PBEsol+U predicts that Nb2MoO8 in Cmm2 has a calculated smallest direct gap of 1.563 eV. r2SCAN+D3(BJ) gives C16H11ISe in #1 a calculated smallest direct gap of 1.238 eV. rSCAN gives Na2InBiCl6 in R3 (on the lattice of Na2InBiBr6) a calculated smallest direct gap of 3.389 eV. HSE06 predicts that niobium oxide arsenate (NbAsO5) in #129 has a calculated smallest direct gap of 5.402 eV. HSE06 predicts that In3Ga5Sb5As3 in #25 (+1% biaxial strain in the (100) plane) has a calculated smallest direct gap of 0.153 eV. HSE06+D3 predicts that C2H12B2N2 in #14 (at 2 GPa) has a calculated smallest direct gap of 7.911 eV. N12 predicts that MgCu2SiS4 in I-42m has a calculated smallest direct gap of 2.201 eV. In the lab, MgCu2SiS4 (orthorhombic, Pmn21) shows a band gap of 3.2 eV. HSE06 predicts that Al5P2BiSb2 in #160 has a calculated smallest direct gap of 0.628 eV. HSE06 predicts that MgCdSe2 in Cm has a calculated smallest direct gap of 2.454 eV. PBEsol gives Na2Al2As3 in #14 (-1.2% biaxial strain in the (010) plane) a calculated smallest direct gap of 1.140 eV. HSE06 predicts that PbB2F8 in #164 has a calculated smallest direct gap of 7.980 eV. HSE06+D3 gives krypton (Kr) in #194 a calculated smallest direct gap of 8.647 eV. Experimentally, Kr (Fm-3m) has a band gap of 11.6 eV (exciton series limit in absorption and reflection). HSE06@PBE gives a sheet of SnCdSe2 a calculated smallest direct gap of 1.244 eV. TASK predicts that calcium zirconium oxide (CaZrO3) in #38 has a calculated smallest direct gap of 5.278 eV. PBEsol predicts that Pb2CaB2Se6 in #12 has a calculated smallest direct gap of 0.799 eV. LDA predicts that InGa3Al4N8 in #156 (at 6 GPa) has a calculated smallest direct gap of 1.524 eV. revTPSS gives silver metaphosphate (AgPO3) in #148 (on the lattice of AgVO3) a calculated smallest direct gap of 0.301 eV. ωB97X predicts that Sb2Ga2SSe5 in #8 has a calculated smallest direct gap of 5.487 eV. PBEsol predicts that KInS2 in #33 has a calculated smallest direct gap of 2.068 eV. HSE06+D3 predicts that C10H12O8 in #2 (at 2 GPa) has a calculated smallest direct gap of 4.547 eV. HSE06+D3 gives C6H12N2O4 in #2 a calculated smallest direct gap of 4.933 eV and a median energy of optical transitions of 13.89 eV. HSE06 gives Rb2KAu3Bi2 in #166 (+4.5% shear strain between [0001] and [11-20]) a calculated smallest direct gap of 1.533 eV, a reciprocal of the direction-averaged inverse hole effective mass of 0.361 m0, a strain energy per atom of 0.772 meV/atom and a stress in shear of 0.305 GPa. r²SCAN gives AGS (AgGaS2) in #115 a calculated smallest direct gap of 1.117 eV. As measured, AgGaS2 (I-42d) has a band gap of 2.64 eV (optical absorption edge). B1WC predicts that Si2C3 in #12 has a calculated smallest direct gap of 2.631 eV. LDA predicts that hafnium orthosilicate (HfSiO4) in #65 (-1.2% biaxial strain in the (010) plane) has a calculated smallest direct gap of 1.656 eV. HSE06 predicts that Cu2HgSiSeTe3 in #8 has a calculated smallest direct gap of 0.788 eV. HSE06 predicts that strontium molybdate (SrMoO4) in #140 has a calculated smallest direct gap of 4.265 eV. r²SCAN predicts that Cs3AuGe4 in #59 has a calculated smallest direct gap of 1.193 eV. GW (G₀W₀@r2SCAN) predicts that K2NaGeOF5 in #107 has a calculated smallest direct gap of 7.286 eV. HSE06 predicts that CuAgCdGeSe2Te2 in #1 has a calculated smallest direct gap of 0.668 eV. HSE06 gives Pb4CdS2Se3 in #166 (on the lattice of Pb4MgS2Se3) a calculated smallest direct gap of 0.892 eV, a reciprocal of the direction-averaged inverse hole effective mass of 0.208 m0, an isotropic shear modulus μ (Hill approximation) of 25.73 GPa, an E_VRH of 67.68 GPa, a second-order elastic constant C11 of 91.98 GPa and a second-order elastic constant C12 of 44.67 GPa. PBEsol+D3(BJ) gives Mg6SnO8 in Fm-3m (+1.5% biaxial strain in the (001) plane) a calculated smallest direct gap of 3.710 eV.